Mo2SeTe3 (P-6m2), -2% biaxial strain in the (0001) plane | HSE06@PBE | calculated electronic band gap: 0.74 eV
Y2Sc2AlIn3N8 (P2), -0.75% uniaxial strain along [001] | B3LYP | calculated electronic band gap: 2.52 eV
ZrMoN<sub>2</sub> (P3m1), same cell size and shape as TiMoN<sub>2</sub> | DFT (PBEsol) | calculated electronic band gap: 0.00 eV
GaAlAs<sub>2</sub> (P3m1), +0.75% biaxial strain parallel to (0001) | r2SCAN+rVV10 | calculated electronic band gap: 1.16 eV
tin monosulfide (SnS) (Pnma), +3% biaxial strain parallel to (100) | DFT (PBE) | calculated electronic band gap: 0.90 eV [experiment: unstrained SnS (orthorhombic, Pnma): band gap = 1.07 eV (ceramic)]
Ta<sub>3</sub>V<sub>3</sub>GaGe (R3), external pressure of 20 GPa | MS2 | calculated electronic band gap: 0.00 eV
Hf<sub>3</sub>SnO<sub>8</sub> (P4/mmm) | HSE06@PBE | calculated electronic band gap: 3.10 eV
FeMg<sub>3</sub>S<sub>8</sub> (R-3), -4.5% biaxial strain parallel to (11-20) | GW (G0W0 from PBE) | calculated electronic band gap: 0.98 eV
VTi2ZrN4 (P2/m) | WC | calculated electronic band gap: 0.00 eV
cubic CsPbBr3 (Pm-3m), +1% uniaxial strain along [110] | HSE06@PBE | calculated electronic band gap: 1.97 eV
HfZr<sub>3</sub>O<sub>8</sub> (Pmmm), same cell size and shape as HfTi<sub>3</sub>O<sub>8</sub> | vdW-DF-C09 | calculated electronic band gap: 3.83 eV
LiOH (R3m), -1.5% uniaxial strain along [0001] | HSE03 | calculated electronic band gap: 6.48 eV